Calculated properties

DFT-LDA run on Cs2CaH2F2 [I4/mmm], at 1 GPa finished: theoretical lowest direct bandgap = 3.120 eV
MS2 run on rock-salt GaN [Fm-3m], ε_biax = -3% in the (111) plane, all other strains zero finished: theoretical lowest direct bandgap = 3.271 eV; vs experiment: unstrained GaN (wurtzite, P63mc): band gap 3.39 eV (298 K)
LAK run on orthorhombic GaAl5Sb6 [C222] finished: theoretical lowest direct bandgap = 1.455 eV
hybrid DFT (HSE06) run on KS [P-6m2] finished: theoretical lowest direct bandgap = 2.938 eV
r2SCAN+SOC run on rhombohedral CaIn2SnO6 [R3], at 12 gigapascals finished: theoretical lowest direct bandgap = 2.900 eV
DFT-LDA run on NaLi2Zr3Rh3Sn3 [Imm2], at 9 GPa finished: theoretical lowest direct bandgap = 1.490 eV
DD-RSH-CAM run on h-BN [P6_3/mmc], uniaxial [11-20] strain of -0.5% finished: theoretical lowest direct bandgap = 7.096 eV; vs experiment: BN (hexagonal (layered), P63/mmc): smallest direct gap 6.42 eV (film, 300 K, photocurrent excitation spectroscopy)
DFT (r2SCAN) run on Ca3Sc2O6 [I4/mmm], at 6 GPa finished: theoretical lowest direct bandgap = 3.503 eV
hybrid DFT (HSE06) run on tetragonal Mg2SeTe [P4/mmm], sheared by +1.12% between the [100] and [001] axes finished: theoretical lowest direct bandgap = 1.615 eV, E_strain = 0.341 meV per atom, shear stress component = 0.418 GPa
M06-SX run on LaPtI [P-3m1], +0.75% biaxial strain in the (0001) plane finished: theoretical lowest direct bandgap = 1.492 eV
GLLB-SC run on orthorhombic Sn2S3Se [Ima2], (001) biaxial strain, ε = -2% finished: theoretical lowest direct bandgap = 1.530 eV
DD-r2SCANH run on Li6NO5I [F-43m] finished: theoretical lowest direct bandgap = 7.537 eV
DFT (r2SCAN) run on tetragonal LaTeBr [P4/nmm] finished: theoretical lowest direct bandgap = 0.909 eV
DFT-LDA run on rhombohedral In2O3 [R-3], sheared by +0.75% between the [11-20] and [1-100] axes finished: theoretical lowest direct bandgap = 1.187 eV; vs experiment: unstrained In2O3 (cubic bixbyite, Ia-3): optical gap 3.75 eV
DFT-LDA run on rhombohedral Ga4AlP2As3 [R3m] finished: theoretical lowest direct bandgap = 0.980 eV
QSGW run on InAlP2 [P3m1] finished: theoretical lowest direct bandgap = 2.743 eV; vs experiment: Al0.5In0.5P (alloy, F-43m): smallest direct gap 2.61 eV (film, 6e+17 carriers per cm³, p-type cladding layer in laser structure, photoreflectance)
hybrid DFT (HSE06) run on rhombohedral RaSrBiAsO6 [R3], with the lattice vectors of BaSrBiAsO6 finished: theoretical lowest direct bandgap = 3.905 eV
DD-RSH-CAM+SOC run on ottemannite Sn2S3 [Pnma] finished: theoretical lowest direct bandgap = 1.405 eV
hybrid DFT (HSE06) run on tetragonal RbNaLi2Se2 [P4mm], with the lattice vectors of RbNaLi2S2 finished: theoretical lowest direct bandgap = 3.140 eV
GAM run on orthorhombic La2Y2O4TeSe [Amm2], (001) biaxial strain, ε = +2% finished: theoretical lowest direct bandgap = 1.790 eV
evGW0@r2SCAN run on InAlN2 [R3m], +3% biaxial strain in the (10-10) plane, other dimensions held finished: theoretical lowest direct bandgap = 1.569 eV; vs experiment: Al0.5In0.5N (alloy, wurtzite, P63mc): optical gap 2.56 eV (film, sputtered on sapphire, degenerate n-type 10^20-10^21 cm-3, Burstein-Moss shifted)
AM05 run on β-SrCN2, sheared by +1.8% between the [11-20] and [0001] axes finished: theoretical lowest direct bandgap = 4.393 eV
DSH run on Cd4MgS4Se [R3m], +2.4% biaxial strain in the (11-20) plane finished: theoretical lowest direct bandgap = 2.112 eV
hybrid DFT (HSE06) run on monoclinic CsKAuP [P2_1/m], at 4 gigapascals finished: theoretical lowest direct bandgap = 1.339 eV